First-principles data

Q: What does PBE0@PBE give for a V_O^{0} center (site 1 of 4) in Si3CO8 [C2] (supercell size: 24 atoms)?
A: The computed widest gap near the Fermi level is 7.995 eV and the computed gap between filled and empty levels is 7.995 eV.

Q: What does HSE03 give for a neutral H interstitial in LiSi2N3 [Cmc21] (36-atom cell)?
A: The computed widest gap near the Fermi level is 3.631 eV, the computed gap between filled and empty levels is 1.713 eV, the net spin moment of the cell is 1 μB and the largest spin moment on one atom is 0.059 μB.
Experimentally, undoped LiSi2N3 (Cmc21) has a band gap of 6.4 eV (powder).

Task: estimate the mBJ result for a Hf_i^{0} center in ordered Hf0.25Zr0.5Ti0.25O2 [I-4] (supercell size: 24 atoms).
Answer: computed widest gap near the Fermi level 3.038 eV and computed gap between filled and empty levels 0.047 eV

Task: estimate the PW91 result for TaNbO5 [Pmn2_1].
Answer: computed widest gap near the Fermi level 2.050 eV and computed gap between filled and empty levels 2.050 eV

Task: estimate the DFT-PBEsol result for an Al_Mg center (site 2 of 2) in MgZn2Te3 [Cm] (25% Al-doped).
Answer: computed widest gap near the Fermi level 1.254 eV and computed gap between filled and empty levels 0.000 eV

Q: What does HSE06@PBE give for a V_F^{0} center in L-SbOF (supercell size: 24 atoms)?
A: The computed widest gap near the Fermi level is 1.508 eV, the computed gap between filled and empty levels is 1.484 eV, the net spin moment of the cell is 1 μB and the largest spin moment on one atom is 0.275 μB.

Q: What does rVV10 give for ordered W0.25Mo0.75Se0.25Te1.75 [P3m1]?
A: The computed widest gap near the Fermi level is 0.333 eV and the computed gap between filled and empty levels is 0.333 eV.

Task: estimate the DFT-PBEsol result for a Ni_Fe center (3-fold site) in ScBiFe2O6 [R3] (site fraction 1/8).
Answer: computed widest gap near the Fermi level 0.698 eV and computed gap between filled and empty levels 0.000 eV

Task: estimate the PW91 result for GeSi3O8 [Immm].
Answer: computed widest gap near the Fermi level 3.847 eV and computed gap between filled and empty levels 3.847 eV

Q: What does PBE0@PBE give for a P_Sb^{0} center in Ga3PAsSb [Imm2] (supercell size: 30 atoms)?
A: The computed widest gap near the Fermi level is 1.716 eV and the computed gap between filled and empty levels is 1.716 eV.

Task: estimate the HSE06@PBE result for a B_C center in LiC [Immm] (doped at 1 in 16, biaxially strained by -1.5% in the (100) plane) (remark: doubtful).
Answer: computed widest gap near the Fermi level 1.807 eV and net spin moment of the cell 1 μB

Q: What does DFT-PBEsol give for V substituting for Si (site 2 of 2) in HfZrSi2O8 [Cm] (12.5% V)?
A: The computed widest gap near the Fermi level is 1.967 eV and the computed gap between filled and empty levels is 0.498 eV.

Task: estimate the PBE0 result for a V_Ru^{0} center in FeSi-type RuSi [P2_13] (supercell size: 32 atoms).
Answer: computed widest gap near the Fermi level 0.767 eV and computed gap between filled and empty levels 0.000 eV
In experiments on undoped RuSi (P213), the band gap is 0.31 eV (activated resistivity).

Task: estimate the revTPSS result for a La_Zr center in t-ZrO2 (site fraction 1/8).
Answer: computed widest gap near the Fermi level 4.187 eV and computed gap between filled and empty levels 0.000 eV
Experimentally, undoped ZrO2 (tetragonal, P42/nmc) has a band gap of 5.8 eV.

Q: What does DFT-PBE give for a neutral Zn vacancy (site 2 of 2) in Zn2SnGeN4 [Pc] (32-atom cell)?
A: The computed widest gap near the Fermi level is 0.710 eV and the computed gap between filled and empty levels is 0.000 eV.

Task: estimate the DFT-PBEsol result for an Al_Si center in ordered Ge0.5Si0.5O2 [Cmmm] (-1.5% (001) epitaxial strain ({001} in tetragonal indexing), dopant fraction 1/8).
Answer: computed widest gap near the Fermi level 3.308 eV and computed gap between filled and empty levels 0.000 eV